DFT results

| compound | symmetry | system | functional | remark | result | expt. |
|---|---|---|---|---|---|---|
| Mo2VO6(001) surface | #136 | 4.2 Å thick film | DFT (PBEsol) | doubtful | WF 3.7 eV | - |
| Zr5Ga4 | P63/mcm | Na substituting for Zr (14-fold site), 1 in 20 | r2SCAN meta-GGA | - | energy of substitution 2.0 eV | - |
| BaCu2Al(10-10) surface | #194 | 11.1 Å thick film | r2SCAN meta-GGA | - | WF 2.7 eV | - |
| Ba2Sr2Zn | #139 | - | PET-OMAD-S (machine-learned potential) | - | ΔEf -0.1 eV atom⁻¹ | - |
| Y2Ni4AlSi3 | #115 | neutral Si vacancy defect (4-fold site), supercell of 30 atoms | r2SCAN meta-GGA | - | average nearest-neighbor outward relaxation at the defect site -0.008 Å; largest displacement of a host atom 0.028 Å | - |
| Sr2NiCuSb2 | P-6m2 | Co substituting for Ni, 1 in 4 | vdW-DF2 | doubtful: it includes the strain energy of another functional's geometry | energy of substitution 0.5 eV | - |
| ordered SrPd2P0.5As1.5 | #115 | neutral As vacancy defect (4-fold site), supercell of 40 atoms | DFT (PBEsol) | - | D(E) averaged from about 0.4 eV below to about 0.4 eV above EF 0.512 states/eV per atom | - |
| Al2S2Se | #109 | - | DD-RSH-CAM | - | theoretical band gap 4.5 eV | - |
| TiSTe | #166 | two-dimensional crystal, 2-layer-thick film | PBEsol+DMFT | - | largest long-lived d-shell local moment in the paramagnetic state 0.121 μB; maximum equal-time d-shell moment 1.502 μB; mass enhancement m*/m 1.150 | - |
| CaBiO2Cl | #11 | - | DFT (PBEsol) | - | atomic volume 19 Å^3/atom | - |
| Zr3NbCo8 | #8 | neutral Zr-on-Co antisite (site 4 of 4), 36-atom supercell, referenced to the pure elements | r2SCAN meta-GGA | - | formation energy E_f 1.0 eV | - |
| SrRuSb2 | #129 | - | r2SCAN+D3(BJ)-ATM | doubtful | D(E) averaged from about 0.2 eV below to about 0.2 eV above EF 0.371 states/eV per atom | - |
| ordered Ga0.4Al0.6N | #119 | - | DFT-LDA | - | theoretical max. energy gap near EF 2.970 eV; theoretical energy gap between occupied and unoccupied states 2.970 eV | Ga0.4Al0.6N (alloy, P63mc): band gap 5.0 eV (film, 10 K, band-edge photoluminescence peak) |
| Zr3AlS | Cmcm | neutral Al-on-Zr antisite (15-fold site), 30-atom cell, from the pure elements | optB88-vdW | doubtful: it includes the strain energy of another functional's geometry | formation energy E_f 1.6 eV | - |
| Co2NiAgAl4 | #12 | - | MS1 | - | D(E) averaged from about 0.4 eV below to about 0.4 eV above EF 0.438 states/eV per atom | - |
| CuNb2O6 | P-1 | (100) surface, 14.6 Å film | r2SCAN meta-GGA | not the ground state | CBM depth below vacuum 5.1 eV | - |
| Sc3IrO6 | #148 | - | GW (G₀W₀@r2SCAN) | - | theoretical max. energy gap near EF 3.922 eV; theoretical energy gap between occupied and unoccupied states 3.922 eV | - |
| Ta2V2CN3 | #156 | neutral native C interstitial, 32-atom supercell, referenced to the pure elements | DFT (PBEsol) | - | formation energy E_f 1.2 eV | - |
| RbAlPH | P63mc | - | DFT (PBEsol) | without LO-TO splitting | highest Γ-point phonon frequency 1658 cm⁻¹ | - |
| Ba2La2CoTe2O12 | #148 | neutral O vacancy defect (next to 1 Co and 1 Te), supercell of 38 atoms | HSE06 hybrid DFT | - | theoretical max. energy gap near EF 2.796 eV; theoretical energy gap between occupied and unoccupied states 2.796 eV; net magnetic moment of the simulation cell (spin only) 6 μB; maximum local spin moment 2.694 μB | - |
| Ca2HgBr6 | #12 | neutral native Hg interstitial, 27-atom supercell, referenced to the pure elements | r2SCAN+D4 | doubtful: it includes the strain energy of another functional's geometry | formation energy E_f 1.0 eV | - |
| Cd2ZnS2Te(010) surface | #8 | 8.3 Å thick film | BEEF-vdW | doubtful: it includes the strain energy of another functional's geometry | E_surf 0.3 J m-2 | - |
| Sr2NbO4 | #139 | - | PBEsol+DMFT | - | largest long-lived d-shell local moment in the paramagnetic state 0.367 μB; maximum equal-time d-shell moment 1.493 μB; mass enhancement m*/m 1.384 | - |
| Si7C3 | #119 | neutral Si vacancy defect (site 3 of 4), supercell of 50 atoms | DFT (PBEsol) | - | D(E) averaged from about 0.4 eV below to about 0.4 eV above EF 0.123 states/eV per atom | - |
| WMo6(101) surface | #139 | 9.3 Å thick film | HISS | - | theoretical band gap 0.0 eV | - |
| Cd6SSe5 | P31m | neutral Se vacancy (site 2 of 2), 36-atom cell | HISS+SOC | doubtful: the k-points may have missed a band edge, or a crossing of bands | theoretical max. energy gap near EF 2.401 eV; theoretical energy gap between occupied and unoccupied states 2.401 eV | - |
| HfTaTi2Se8 | #8 | - | r2SCAN+D3(BJ) | - | theoretical band gap 0.0 eV | - |
| K2PtSb2(010) surface | #63 | 14.5 Å thick film | HISS | - | ionization potential (IP) 3.1 eV | - |
| LuCo3B2 | #191 | Zr dopant on a Lu site, substituted fraction x = 1/6 | OFR2 | - | D(E) averaged from about 0.4 eV below to about 0.4 eV above EF 0.568 states/eV per atom | - |
| Y3RhGa3Si2 | #189 | - | r2SCAN meta-GGA | - | ΔEf -0.9 eV atom⁻¹ | - |
| Rh3Cu2Ag2 | #63 | - | r2SCAN meta-GGA | - | D(E) averaged from about 0.4 eV below to about 0.4 eV above EF 0.816 states/eV per atom; spin polarization near the Fermi level -15.61 %; maximum local spin moment 0.712 μB; mixing enthalpy with respect to I4/mmm Rh3Cu4 and I4/mmm Rh3Ag4 51.31 meV/atom | - |
| Rb6Li2Ag4BiSb3 | Cm | - | DFT (PBEsol) | - | atomic volume 34 Å^3/atom | - |